Relaxed structures from a DFT study of Ir on Pb's site in Pb2ZrTiO6 (R3m)

They can include metastable forms and reference structures, such as a clean host or a free molecule. Learned potentials proposed many of the starting structures, and made any amorphous part.

A periodic cell (1 Ir, 36 O, 11 Pb, 6 Ti and 6 Zr atoms, charge +1, net moment 2 μB), relaxed in DD-RSH-CAM with forces of up to 0.22 eV/Å left:
60
Lattice="5.7339 -6.621 -4.7477 -2.867 8.2762 -4.7477 5.7339 6.621 4.7477" pbc="T T T"
O 4.128 2.41 -7.718
Ti 2.821 1.705 -6.206
O 4.297 5.769 -5.351
O 5.778 -1.688 -5.317
O 4.286 0.799 -5.341
O 2.927 3.245 -5.266
O 7.079 5.707 -5.308
O 1.378 5.821 -5.308
Pb 5.675 3.336 -4.773
Pb -0.003 3.321 -4.715
Ir -1.763 7.615 -4.305
Zr 5.677 0.056 -3.913
Zr 8.542 4.876 -3.903
Zr 2.913 5.018 -3.923
O 8.59 6.745 -2.962
O 4.18 -0.912 -2.886
O 7.154 -0.943 -2.898
O 5.789 1.733 -2.876
O 4.377 4.042 -2.896
O 1.405 4.099 -2.903
O 1.494 9.046 -2.866
O 4.214 9.044 -2.916
O 7.102 4.051 -2.84
O 2.887 6.704 -2.845
Pb 6.017 -3.129 -2.556
O 7.098 8.988 -2.628
Pb 2.689 1.888 -2.478
Pb 8.421 1.686 -2.374
Pb 0.295 6.448 -2.373
Pb 5.723 6.796 -2.413
Ti 3.018 -1.737 -1.682
Ti 8.695 -1.625 -1.453
Ti 5.694 3.347 -1.486
Ti 2.891 8.314 -1.511
Ti -0.059 3.258 -1.445
O 2.657 -0.028 -0.597
O 4.293 2.461 -0.559
O 7.104 2.455 -0.565
O 1.458 2.586 -0.592
O 5.716 4.93 -0.556
O 4.354 7.505 -0.59
O 2.927 9.94 -0.587
O 4.215 12.553 -0.567
O 8.498 -0.014 -0.545
O 10.015 2.512 -0.528
O 7.242 7.331 -0.528
O 1.513 7.432 -0.54
Pb 8.456 5.129 -0.147
Pb 5.896 0.128 -0.035
Pb 2.772 4.991 -0.013
Zr 2.939 1.678 0.835
Zr 8.755 1.625 0.91
Zr 5.67 6.627 0.919
O 7.187 5.648 1.78
O 2.746 3.37 1.864
O 4.175 5.697 1.905
O 5.804 8.388 1.879
O 4.377 10.722 1.859
O 8.48 3.357 1.969
Pb 5.877 3.401 2.219

A periodic cell (1 Ir, 36 O, 11 Pb, 6 Ti and 6 Zr atoms, net moment 1 μB), relaxed in DD-RSH-CAM with forces of up to 0.13 eV/Å left:
60
Lattice="5.7339 -6.621 -4.7477 -2.867 8.2762 -4.7477 5.7339 6.621 4.7477" pbc="T T T"
O 4.083 2.485 -7.636
Ti 2.865 1.726 -6.215
O 4.279 5.763 -5.356
O 5.775 -1.706 -5.292
O 4.298 0.824 -5.328
O 7.054 5.705 -5.297
O 1.362 5.802 -5.314
O 2.866 3.259 -5.237
Pb 5.791 3.393 -4.771
Pb 0.085 3.313 -4.744
Ir -1.649 7.543 -4.224
Zr 5.649 0.052 -3.901
Zr 8.621 4.948 -3.925
Zr 2.948 4.996 -3.896
O 4.19 -0.91 -2.87
O 7.143 -0.94 -2.899
O 5.808 1.736 -2.856
O 1.414 4.108 -2.9
O 4.421 4.074 -2.886
O 7.157 4.051 -2.898
O 2.889 6.737 -2.866
O 8.581 6.756 -2.91
O 1.439 9.028 -2.875
O 4.158 9.143 -2.928
O 7.065 9.006 -2.628
Pb 5.953 -3.135 -2.519
Pb 2.594 1.767 -2.485
Pb 8.367 1.74 -2.427
Pb 0.308 6.49 -2.386
Pb 5.842 6.773 -2.399
Ti 2.963 -1.743 -1.653
Ti 8.687 -1.617 -1.463
Ti -0.072 3.283 -1.46
Ti 5.649 3.324 -1.476
Ti 2.907 8.28 -1.491
O 4.229 12.473 -0.653
O 2.693 -0.036 -0.609
O 7.124 2.488 -0.593
O 10.016 2.514 -0.554
O 1.458 2.571 -0.607
O 5.752 4.949 -0.563
O 4.364 7.524 -0.603
O 2.89 9.951 -0.612
O 8.476 -0.022 -0.533
O 4.311 2.478 -0.53
O 7.231 7.356 -0.543
O 1.535 7.456 -0.51
Pb 8.43 5.059 -0.113
Pb 5.844 0.111 -0.009
Pb 2.727 4.938 0.009
Zr 2.838 1.636 0.854
Zr 8.748 1.613 0.871
Zr 5.656 6.595 0.916
O 2.736 3.377 1.85
O 7.223 5.727 1.782
O 8.487 3.391 1.882
O 4.15 5.718 1.906
O 5.847 8.382 1.857
O 4.406 10.728 1.855
Pb 5.864 3.222 2.22

A periodic cell (1 Ir, 36 O, 11 Pb, 6 Ti and 6 Zr atoms, charge -1), relaxed in DD-RSH-CAM with forces of up to 0.10 eV/Å left:
60
Lattice="5.7339 -6.621 -4.7477 -2.867 8.2762 -4.7477 5.7339 6.621 4.7477" pbc="T T T"
O 4.084 2.479 -7.622
Ti 2.871 1.716 -6.236
O 4.276 5.763 -5.356
O 4.304 0.819 -5.34
O 2.857 3.267 -5.254
O 7.049 5.701 -5.306
O 1.362 5.823 -5.303
O 5.766 -1.745 -5.248
Pb 0.097 3.291 -4.752
Pb 5.82 3.41 -4.77
Ir -1.586 7.503 -4.181
Zr 5.653 0.05 -3.908
Zr 2.947 4.99 -3.886
Zr 8.647 5.004 -3.913
O 4.194 -0.909 -2.883
O 7.142 -0.942 -2.893
O 5.804 1.73 -2.853
O 7.167 4.038 -2.92
O 1.417 4.089 -2.91
O 4.429 4.082 -2.885
O 2.915 6.747 -2.875
O 8.489 6.736 -2.861
O 1.434 9.019 -2.874
O 4.152 9.171 -2.939
O 7.054 9.022 -2.632
Pb 5.927 -3.132 -2.498
Pb 2.582 1.704 -2.494
Pb 0.25 6.521 -2.457
Pb 8.359 1.771 -2.444
Pb 5.903 6.783 -2.422
Ti 2.933 -1.691 -1.598
Ti 8.676 -1.613 -1.473
Ti -0.072 3.292 -1.461
Ti 5.644 3.325 -1.476
Ti 2.906 8.268 -1.471
O 2.752 0.015 -0.665
O 4.244 12.454 -0.652
O 7.132 2.496 -0.601
O 10.012 2.509 -0.565
O 1.462 2.56 -0.622
O 5.76 4.951 -0.565
O 4.369 7.533 -0.593
O 2.89 9.959 -0.623
O 8.475 -0.034 -0.532
O 4.321 2.496 -0.523
O 7.215 7.384 -0.528
O 1.56 7.492 -0.463
Pb 8.457 5.039 -0.07
Pb 5.837 0.09 0
Pb 2.707 4.891 0.011
Zr 2.815 1.597 0.836
Zr 8.736 1.635 0.867
Zr 5.649 6.585 0.905
O 2.721 3.363 1.831
O 7.226 5.745 1.795
O 8.499 3.409 1.86
O 4.141 5.713 1.896
O 5.835 8.372 1.85
O 4.416 10.734 1.863
Pb 5.85 3.18 2.236

A periodic cell (1 Ir, 36 O, 11 Pb, 6 Ti and 6 Zr atoms, charge +2, atomic moments summing to 2.8 μB), relaxed in r2SCAN with forces of up to 0.13 eV/Å left:
60
Lattice="5.7339 -6.621 -4.7477 -2.867 8.2762 -4.7477 5.7339 6.621 4.7477" pbc="T T T"
O 4.091 2.447 -7.795
Ti 2.776 1.698 -6.18
O 4.331 0.811 -5.413
O 5.786 -1.673 -5.279
O 7.042 5.659 -5.255
O 4.255 5.802 -5.335
O 2.946 3.251 -5.228
O 1.318 5.834 -5.238
Pb 5.618 3.343 -4.848
Ir -1.752 7.62 -4.273
Zr 5.692 0.076 -3.939
Zr 8.518 4.803 -3.923
Zr 2.883 5.031 -3.939
O 8.553 6.765 -3.025
O 4.208 -0.922 -2.873
O 7.158 -0.922 -2.882
O 5.791 1.749 -2.857
O 1.415 4.079 -2.864
O 4.381 4.064 -2.877
O 4.2 9.043 -2.916
O 7.118 4.056 -2.767
O 2.925 6.697 -2.801
O 1.469 9.033 -2.818
Pb 5.99 -3.089 -2.627
O 7.103 8.981 -2.596
Pb 2.706 1.918 -2.53
Pb 8.468 1.624 -2.411
Pb 0.284 6.432 -2.411
Pb 5.652 6.712 -2.449
Ti 2.998 -1.74 -1.733
Ti 8.696 -1.655 -1.468
Ti -0.028 3.265 -1.453
Ti 5.723 3.341 -1.506
Ti 2.894 8.3 -1.545
O 2.579 0.009 -0.568
O 1.496 2.616 -0.551
O 4.379 7.496 -0.56
O 2.986 9.956 -0.591
O 8.481 -0.005 -0.534
O 4.324 2.433 -0.544
O 7.125 2.457 -0.51
O 10.024 2.522 -0.501
O 5.732 4.943 -0.527
O 7.273 7.306 -0.478
O 1.541 7.423 -0.495
O 4.14 12.614 -0.535
Pb 8.459 5.062 -0.225
Pb 5.919 0.108 -0.131
Pb 2.767 5.075 -0.102
Pb 5.716 9.929 -0.031
Zr 2.987 1.761 0.829
Zr 8.757 1.591 0.882
Zr 5.688 6.615 0.937
O 7.213 5.615 1.817
O 2.745 3.382 1.933
O 4.171 5.713 1.925
O 5.81 8.394 1.899
O 4.397 10.775 1.881
O 8.456 3.308 2.022
Pb 5.894 3.34 2.121

A periodic cell (36 O, 12 Pb, 6 Ti and 6 Zr atoms), relaxed in DD-RSH-CAM:
60
Lattice="5.7339 -6.621 -4.7477 -2.867 8.2762 -4.7477 5.7339 6.621 4.7477" pbc="T T T"
O 4.19 2.416 -7.64
Ti 2.914 1.667 -6.242
O 5.766 -1.673 -5.33
O 4.291 0.85 -5.326
O 2.818 3.308 -5.34
O 1.42 5.808 -5.343
O 4.305 5.802 -5.335
O 7.145 5.798 -5.347
Pb 0.108 3.283 -4.746
Pb 5.838 3.341 -4.741
Pb 2.792 8.273 -4.739
Zr 5.727 0.021 -3.874
Zr 2.921 4.957 -3.861
Zr 8.676 4.97 -3.881
O 4.241 -0.885 -2.891
O 7.258 -0.884 -2.903
O 5.8 1.761 -2.885
O 1.367 4.095 -2.91
O 4.41 4.08 -2.871
O 7.111 4.126 -2.92
O 2.803 6.713 -2.893
O 8.525 6.715 -2.891
O 1.451 9.014 -2.906
O 4.171 9.062 -2.881
O 7.218 9.06 -2.91
Pb 5.648 -3.261 -2.409
Pb 2.75 1.62 -2.422
Pb 8.58 1.714 -2.395
Pb 5.936 6.562 -2.439
Pb 0.165 6.708 -2.425
Ti 2.845 -1.654 -1.501
Ti 8.574 -1.637 -1.496
Ti -0.013 3.344 -1.498
Ti 5.703 3.292 -1.496
Ti 2.934 8.283 -1.494
O 2.871 -0.005 -0.608
O 8.602 -0.006 -0.592
O 1.44 2.482 -0.603
O 4.35 2.478 -0.561
O 7.196 2.509 -0.607
O 10.067 2.473 -0.592
O 5.779 4.962 -0.605
O 1.447 7.437 -0.599
O 4.278 7.467 -0.559
O 7.18 7.459 -0.604
O 2.809 9.926 -0.6
O 4.302 12.423 -0.596
Pb 11.397 0.04 0.006
Pb 2.834 4.992 0.008
Pb 8.594 4.953 0.007
Zr 2.824 1.67 0.868
Zr 8.555 1.652 0.882
Zr 5.726 6.609 0.856
O 8.629 3.411 1.849
O 7.272 5.755 1.845
O 5.823 8.358 1.838
O 2.892 3.401 1.853
O 4.24 5.72 1.853
O 4.389 10.661 1.868
Pb 5.625 3.349 2.336
